Computed values

Formula & Space group & System & Functional & Remark & Result & experimental value \\
\hline
AgMn2InTe4 & I-42m & +0.75% biaxial strain in the (001) plane & MACE-MPA-0+D3(BJ) (machine-learned potential) & without LO-TO splitting & ω_max(Γ) 176 cm^-1 & - \\
ZnCaLi2Rb2Se4 & #21 & [010], [001] shear strain component = +3.38% & PBE0 & - & calculated VBM–CBM gap 3.72 eV & - \\
ReTaSi & #189 & - & hybrid DFT (HSE06) & - & calculated VBM–CBM gap 0.00 eV & ReTaSi (Ima2): band gap 0 eV (a metal, no gap) \\
CdMgSSe & #160 & -0.75% isotropic strain within the (0001) plane & hybrid DFT (HSE06) & - & calculated smallest direct gap 2.312 eV; energy relative to the unstrained structure 0.998 meV atom⁻¹; average in-plane normal stress (+ tensile, − compressive) -0.732 GPa & - \\
TaPt3 & P4/mmm & - & DFT (r2SCAN) & - & ΔE_f -0.48 eV/atom & - \\
ScAg2BO4 & #82 & - & DFT (PBEsol) & without LO-TO splitting & ω_max(Γ) 848 cm^-1 & - \\
NiCo2Ru2 & #10 & -3% biaxial strain parallel to (001), zero out-of-plane strain & DFT (PBEsol) & without LO-TO splitting & ω_max(Γ) 308 cm^-1 & - \\
Mn3LiS4F2 & #164 & under uniaxial strain of +2% in the [11-20] direction & DFT (LDA) & - & net magnetic moment μ 1.19 μB/atom & - \\